We ran r2SCAN on YGe₃N₃ [P1, no. 1] and found that its cell volume per atom is 15.5 Å³ per atom.

When AgCuF₃ [Pnma, no. 62] is calculated with r2SCAN+rVV10, the cell volume per atom is 12.2 Å³ per atom.

When Fe6Ta4O19 [P-31m] is calculated with r2SCAN, the cell volume per atom is 14.7 Å³ per atom.

We ran r2SCAN on sodium tetrahydridogallate [Cmcm, no. 63] and found that its cell volume per atom is 13.0 Å³ per atom. In the lab, NaGaH4 (Cmcm) shows a volume of 13.32 Å³/atom (diffraction).

When In₄Hf₃O₁₂ [R3, no. 146] is calculated with r2SCAN, the cell volume per atom is 12.2 Å³ per atom.

We ran r2SCAN+rVV10 on LiAlHO [P6₃/mmc, no. 194] and found that its cell volume per atom is 8.9 Å³ per atom.

We ran r2SCAN on Ti₉PbSi₂C₆ [P3̄m1, no. 164] and found that its cell volume per atom is 12.6 Å³ per atom.

When TaSi [Cmme, no. 67] is calculated with r2SCAN, the cell volume per atom is 15.4 Å³ per atom.

We ran r2SCAN+U on Mg₃VO₄ [R3̄m, no. 166] and found that its cell volume per atom is 9.5 Å³ per atom.

When PtMoS₄ [P312, no. 149] is calculated with r2SCAN+rVV10, the cell volume per atom is 18.6 Å³ per atom.

We ran r2SCAN on Sc₄TiMn₂Ni [R3̄m, no. 166] and found that its cell volume per atom is 18.6 Å³ per atom.

When Sr₂Mn₂ZnAs₂O₂ [I4/mmm, no. 139] is calculated with r2SCAN, the cell volume per atom is 17.7 Å³ per atom.